Simulation summary

## AsCdP (I2₁2₁2₁)
DFT-r2SCAN results
volume per atom: 24 Å³ per atom

## NaCl-type DySb
r²SCAN+rVV10 results
volume per atom: 29 Å³ per atom
experiment: volume = 29.12 Å³/atom (diffraction)

## IInTeZn (R3m)
r²SCAN+rVV10 results
volume per atom: 33 Å³ per atom

## Be₂Li₄P₂Se (P3̄m1)
HSE06+D3 results
volume per atom: 13 Å³ per atom

## AlNi₂Ti₃ (Fd3̄m)
DFT-PBEsol results
volume per atom: 14 Å³ per atom

## AcAs (Fm-3m)
r²SCAN+rVV10 results
volume per atom: 33 Å³ per atom

## As₈Cl₈FGa₈Ge₂H₉ (P3m1)
r²SCAN+rVV10 results
volume per atom: 21 Å³ per atom

## CaGa₂O₄ (Pmmn), spin-unpolarized
DFT-r2SCAN results
volume per atom: 12 Å³ per atom
experiment: CaGa2O4 (P21/c): volume = 13.29 Å³/atom (diffraction)

## ISbSrZn (P3̄m1)
DFT-r2SCAN results
volume per atom: 34 Å³ per atom

## Cr₃O₅ (P1̄)
r²SCAN+U results
volume per atom: 11 Å³ per atom

## CdGa₁₂K₄P₄Sb₆ (I4̄3m)
DFT-r2SCAN results
volume per atom: 25 Å³ per atom

## TiV4C (P4/nmm)
DFT-r2SCAN results
volume per atom: 13 Å³ per atom

## CuGaHg₂Te₄ (I4̄)
r²SCAN+rVV10 results
volume per atom: 31 Å³ per atom

## Li2PbNiO4 (P4122)
r²SCAN+U results
volume per atom: 10 Å³ per atom

## AlBiMg₂Te₂ (P3m1)
r²SCAN+rVV10 results
volume per atom: 33 Å³ per atom

## PRh₃Si₂Ti₃ (P6̄)
r²SCAN+rVV10 results
volume per atom: 14 Å³ per atom

## Ba2SrIr2O9 (Cm)
DFT-HSE06 results
volume per atom: 15 Å³ per atom

## AlGeO₃ (P3̄1m)
r²SCAN0 results
volume per atom: 11 Å³ per atom

## Bi₁₂Br₄LaSr₁₅ (I4/mmm)
r²SCAN+rVV10 results
volume per atom: 38 Å³ per atom

## NOF3 (R3m)
rev-vdW-DF2 results
volume per atom: 16 Å³ per atom

## C₅Li₂Ti₄ (P3̄m1)
DFT-PBEsol results
volume per atom: 10 Å³ per atom

## Ag₂CuS₄Ta (Pmn2₁)
r²SCAN+rVV10 results
volume per atom: 21 Å³ per atom

## PbSc₃Te₆ (R3̄)
DFT-r2SCAN results
volume per atom: 34 Å³ per atom

## GaGeSe (R3̄m)
r²SCAN+D4 results
volume per atom: 24 Å³ per atom